DFT results

magnesium aluminium oxide spinel / DFT-PBEsol / volume: 9.5 Å³ per atom [measured: volume 9.45 Å³/atom (diffraction)]
C49 zirconium disilicide / r2SCAN-L / volume: 16.8 Å³ per atom [measured: volume 16.71 Å³/atom (diffraction)]
monoclinic Cu3 K1 S2 in No. 12 / HSEsol / volume: 17.5 Å³ per atom [measured: volume 18.23 Å³/atom (diffraction)]
gallium mononitride / r2SCAN-L / volume: 11.6 Å³ per atom [measured: volume 11.52 Å³/atom (diffraction)]